Crystal & Symmetry & Case & Method & Result & observed \\
\hline
antifluorite K$_2$Te & - & plane: (1 1 1), along: 1 -1 0 & r²SCAN & τ$_{ideal}$ 1.5 GPa; γ at τ$_{max}$ 25 % & - \\
K$_3$BAs$_2$ & C2/c, no. 15 & - & r²SCAN & formation energy from the elements -0.51 eV atom⁻¹ & - \\
Nd$_2$LuOs$_2$ & Immm, no. 71 & - & r²SCAN & formation energy from the elements -0.13 eV atom⁻¹ & - \\
SnSbSe & C2/m & - & r2SCAN+rVV10 & net magnetization 0.00 Bohr magnetons per atom & - \\
Al$_2$Se$_3$ & Cc, no. 9 & - & r²SCAN & B$_0$ 33 GPa & - \\
AgCuHgSiS4 & I-4 & - & derived from AFQMC on cohesion (with the RPA's size correction) & correlation contribution to E$_{coh}$ 1.65 eV atom⁻¹ & - \\
Li$_5$Mn$_6$O$_{12}$ & P1, no. 1 & - & HSE & density ρ 4.21 g/cm³; formation energy with respect to competing phases 24 meV/atom & - \\
rutile-type SiO$_2$ & - & - & r²SCAN & atomic volume 7.8 A^3/atom & volume 7.75 Å³/atom (diffraction) \\
Na$_2$S$_4$O$_6$·2H$_2$O & C2, no. 5 & - & the RPA on the volume (on PBEsol's orbitals) & equilibrium volume V$_0$ within the random phase approximation (RPA) 13.35 A^3/atom & - \\
Mn$_6$CoRu & Cmmm, no. 65 & non-spin-polarized & r²SCAN & density ρ 9.39 g/cm³; cohesive energy of the solid 3.31 eV atom⁻¹; N(E$_F$) 1.286 per eV per atom & - \\
Cu$_2$V$_6$O$_{15}$ & P$\bar{1}$, no. 2 & - & r2SCAN+DMFT at 600 K, paramagnetic & instantaneous local moment (DFT+DMFT) 1.577 μB; long-lived local magnetic moment (DMFT) 0.59 μB; DMFT-calculated electronic gap of the paramagnet 0.0 eV & - \\
(0 0 1)-oriented CuAl$_3$P$_2$Se$_2$ surface & P$\bar{4}$m2, no. 115 & - & r²SCAN & surface energy γ 0.34 J/m² & - \\
LaNd$_3$O$_6$ & R$\bar{3}$, no. 148 & - & HSE & density ρ 6.34 g/cm³; formation energy with respect to competing phases 37 meV/atom & - \\
Sr$_2$(O$_2$)F$_2$ & C2/m, no. 12 & - & derived from diffusion Monte Carlo on cohesion (with LDA's fixed nodes) and from the RPA on formation and cohesion (on r2SCAN's orbitals) & RPA underbinding in the cohesive energy 0.20 eV atom⁻¹ & - \\
Mn$_2$Rh & Cmcm, no. 63 & - & r²SCAN & formation energy from the elements -0.39 eV atom⁻¹ & - \\
Ta4Fe3 & P6/mmm & (10-11) surface & r²SCAN & surface energy γ 3.00 J/m² & - \\
GdCuO$_2$ & R$\bar{3}$m, no. 166 & - & r²SCAN & spin-spiral stabilization energy relative to the most stable collinear configuration 0.5 meV per magnetic atom & - \\
Nb3Ni3C & Fd-3m & - & PBEsol+DMFT at 600 K with a fixed double counting, paramagnetic & DMFT-calculated electronic gap of the paramagnet 0.0 eV; ratio of the DMFT effective mass to the band mass 1.26; γ$_{DMFT}$ per f.u. 27.3 mJ/(mol K²); instantaneous local moment (DFT+DMFT) 1.714 μB; long-lived local magnetic moment (DMFT) 0.13 μB & - \\
ZrAl$_4$C$_4$ & P$\bar{3}$m1, no. 164 & - & r²SCAN & B$_0$ 185 GPa & - \\
NiGeO$_2$ & P2$_1$, no. 4 & - & r2SCAN+U & shear modulus G 29 GPa; E 58 GPa & - \\
GeTe$_2$ & Ibam, no. 72 & - & rev-vdW-DF2 & density ρ 5.52 g/cm³; formation energy with respect to competing phases 129 meV/atom; N(E$_F$) 0.35 per eV per atom & - \\
(0001)-oriented hexagonal Li$_3$P surface & - & - & r²SCAN & E$_{vac}$ − E$_{VBM}$ 3.07 eV & - \\
CaAsP$_2$ & P$\bar{1}$, no. 2 & - & r²SCAN & shear modulus G 33 GPa; E 82 GPa & - \\
Mo2Fe3Si & P63/mmc & - & r²SCAN & largest atom-resolved magnetic moment 2.48 μB; μ$_{0M}$ 1.13 T; modulus of the electron spin polarization P(E$_F$) 9 %; E(lowest non-FM order) − E(FM) 15 meV per magnetic atom & - \\